Calculated properties

With MS2, we obtain for rock-salt CaO in Fm-3m an elastic constant C33 of 226 GPa, an elastic constant C44 of 79.3 GPa and an elastic constant C66 of 79.3 GPa. Experimentally, it has a C44 of 80 GPa (Brillouin scattering).
With HSE06, we obtain for Ba3Gd2P4S16 in Pbcn a calculated least direct gap of 3.47 eV.
With SCAN, we obtain for delta-MoN in P63mc an energy of formation of -0.49 eV/atom. In experiments on MoN (phase not stated), the formation enthalpy is -70 kJ/mol.
Calculations on PrRu4P12 in Im-3 with HSE06+D3 yield a volume of 14.7 Å³/atom.